Formula & Symmetry & System & experimental value & Functional & Result \\
\hline
monoclinic NbZr$_{2}$HfN$_{4}$ & #10 & chlorine replacing nitrogen (ClN) (next to 2 Hf, 1 Nb and 3 Zr), 1 in 16 & - & HSE12s & density of states within about 0.4 eV of the Fermi level 0.255 states/eV per atom \\
monoclinic Sn$_{4}$Al$_{2}$Sr$_{3}$ & #12 & gallium replacing aluminum (GaAl), 1 in 6 & - & WC & density of states within about 0.4 eV of the Fermi level 0.247 states/eV per atom \\
monoclinic MoNbSe$_{4}$ & #12 & - & - & MS-B86bl & density of states within about 0.4 eV of the Fermi level 0.524 states/eV per atom \\
trigonal TiSi$_{3}$TaC$_{5}$ & #156 & boron replacing carbon (BC) (site 2 of 5), 1 in 20 & - & DFT (PBEsol) & density of states within about 0.4 eV of the Fermi level 0.214 states/eV per atom \\
monoclinic Zn$_{2}$Ag$_{2}$La$_{3}$Sr & #8 & - & - & HSE06 hybrid DFT & density of states within about 0.4 eV of the Fermi level 0.680 states/eV per atom \\
monoclinic NiZr$_{6}$Si$_{5}$ & #12 & close pair & - & HSE06 hybrid DFT & density of states within about 0.4 eV of the Fermi level 0.450 states/eV per atom \\
hexagonal Nb$_{3}$S$_{4}$ & #176 & - & - & LAK & density of states within about 0.4 eV of the Fermi level 0.403 states/eV per atom \\
orthorhombic Fe$_{2}$P & #62 & - & Fe2P (P-62m): ordered moment = 2.2 μB (for Fe, the largest, at the site with five P neighbours, by neutron diffraction) & HSE06 hybrid DFT & density of states within about 0.4 eV of the Fermi level 0.163 states/eV per atom; spin polarisation near the Fermi level -17.79 %; largest spin moment on one atom 2.799 μB \\
monoclinic In$_{2}$MgSr$_{3}$ & #10 & - & - & rev-vdW-DF2 & density of states within about 0.4 eV of the Fermi level 0.698 states/eV per atom \\
cubic Al$_{4}$Ag$_{5}$Ni$_{3}$Ti$_{4}$ & #215 & - & - & HSE06 hybrid DFT & density of states within about 0.4 eV of the Fermi level 0.334 states/eV per atom; energy of mixing from TiAg2Al and TiNi2Al in the Fm-3m structure 47.86 meV/atom \\
orthorhombic Sn$_{2}$AuLa$_{5}$ & #55 & - & - & r2SCAN+D3(BJ) & density of states within about 0.4 eV of the Fermi level 0.876 states/eV per atom \\
tetragonal TiHf$_{2}$Mg$_{2}$ & #139 & lithium replacing magnesium (LiMg), 1 in 10 & - & DFT (PBEsol) & density of states within about 0.4 eV of the Fermi level 0.776 states/eV per atom \\
monoclinic In$_{5}$ZnTe$_{8}$ & #5 & neutral missing tellurium atom (VTe) (site 2 of 4), 28-atom cell & - & DFT-LDA & density of states within about 0.4 eV of the Fermi level 0.111 states/eV per atom \\
trigonal In$_{3}$Pd$_{2}$ & #164 & cadmium replacing indium (CdIn) (6-fold site), 1 in 18 & - & r2SCAN meta-GGA & density of states within about 0.4 eV of the Fermi level 0.268 states/eV per atom \\
brownmillerite-type GaMnSr$_{2}$O$_{5}$ & - & - & ordered moment = 3.16 μB (for Mn, neutron powder diffraction) & HSE06 hybrid DFT & density of states within about 0.4 eV of the Fermi level 0.007 states/eV per atom; largest spin moment on one atom 3.503 μB \\
tetragonal SnIn$_{4}$Mg$_{4}$ & #139 & - & - & HSE06 hybrid DFT & density of states within about 0.4 eV of the Fermi level 0.352 states/eV per atom \\
Sc4CN & P2/m & neutral Sc vacancy (next to 1 C and 2 N), 24-atom cell & - & v2-sregTM & density of states within about 0.4 eV of the Fermi level 0.741 states/eV per atom \\
PtPd14Cu & Amm2 & neutral O interstitial, 48-atom cell & - & HISS & density of states within about 0.4 eV of the Fermi level 0.956 states/eV per atom \\
Pt2NiCu5 & Pmmm & neutral Cu-on-Pt antisite, 32-atom cell & - & HISS & density of states within about 0.4 eV of the Fermi level 0.333 states/eV per atom \\
Y2Ir4CoSi3 & P-4m2 & - & - & HSE12s & density of states within about 0.4 eV of the Fermi level 0.406 states/eV per atom; spin polarisation near the Fermi level -5.01 %; largest spin moment on one atom 2.290 μB \\
trigonal Pt$_{2}$RhMg$_{3}$ & #164 & cadmium replacing magnesium (CdMg) (next to 4 Pt and 4 Rh), 1 in 24 & - & TM & density of states within about 0.4 eV of the Fermi level 0.246 states/eV per atom \\
monoclinic Ir$_{2}$Ca$_{3}$B & #15 & - & - & r2SCAN+D3(BJ)-ATM & density of states within about 0.4 eV of the Fermi level 0.434 states/eV per atom \\
monoclinic FeZr$_{2}$Si$_{2}$ & #12 & neutral missing iron atom (VFe), 30-atom cell & - & EV93 & density of states within about 0.4 eV of the Fermi level 0.640 states/eV per atom \\
Co2AgCu2 & R-3m & - & - & r2SCAN meta-GGA & density of states within about 0.4 eV of the Fermi level 0.547 states/eV per atom; spin polarisation near the Fermi level -51.85 %; largest spin moment on one atom 1.941 μB \\